DFT results

DFT (PBE) gives rhombohedral CdPbTe2 in No. 166 an average volume per atom of 31.9 Å^3/atom.

SevenNet-0+D3(BJ) (machine-learned potential) predicts that rhombohedral BiLiO3 in No. 167 has an average volume per atom of 12.3 Å^3/atom.

PET-OMat-S (machine-learned potential) predicts that alpha-AlNaO2 (-1.2% biaxial strain in the (0001) plane) has an average volume per atom of 9.6 Å^3/atom.

DFT (PBE) predicts that rhombohedral Ni3Nd4Si in No. 155 has an average volume per atom of 22.7 Å^3/atom.

DFT (PBE) gives ZrSi in Cmcm an average volume per atom of 20.7 Å^3/atom. Measurements on it find a volume of 17.49 Å³/atom (diffraction).

DFT (PBEsol) gives tetragonal ZrTaN2 in No. 123 an average volume per atom of 11.0 Å^3/atom.

DFT (PBE) predicts that trigonal ordered Cd0.25Hg0.75S in No. 156 has an average volume per atom of 26.8 Å^3/atom.

PET-OMat-S (machine-learned potential) predicts that hexagonal CuNa2LiSe2 in No. 187 has an average volume per atom of 20.5 Å^3/atom.

r2SCAN meta-GGA gives η2-CuAl an average volume per atom of 13.7 Å^3/atom. In the lab, it shows a volume of 14.03 Å³/atom (diffraction).

SevenNet-0+D3(BJ) (machine-learned potential) predicts that CsRbSn2Cl6 in P4/mmm (at 3 GPa) has an average volume per atom of 30.5 Å^3/atom.

DFT (PBEsol) gives monoclinic In6PAs5 in No. 8 (-3% biaxial strain in the (100) plane) an average volume per atom of 26.9 Å^3/atom.

DFT (PBEsol) predicts that orthorhombic ZrSi2O6 in No. 21 (-3% biaxial strain in the (100) plane) has an average volume per atom of 16.6 Å^3/atom.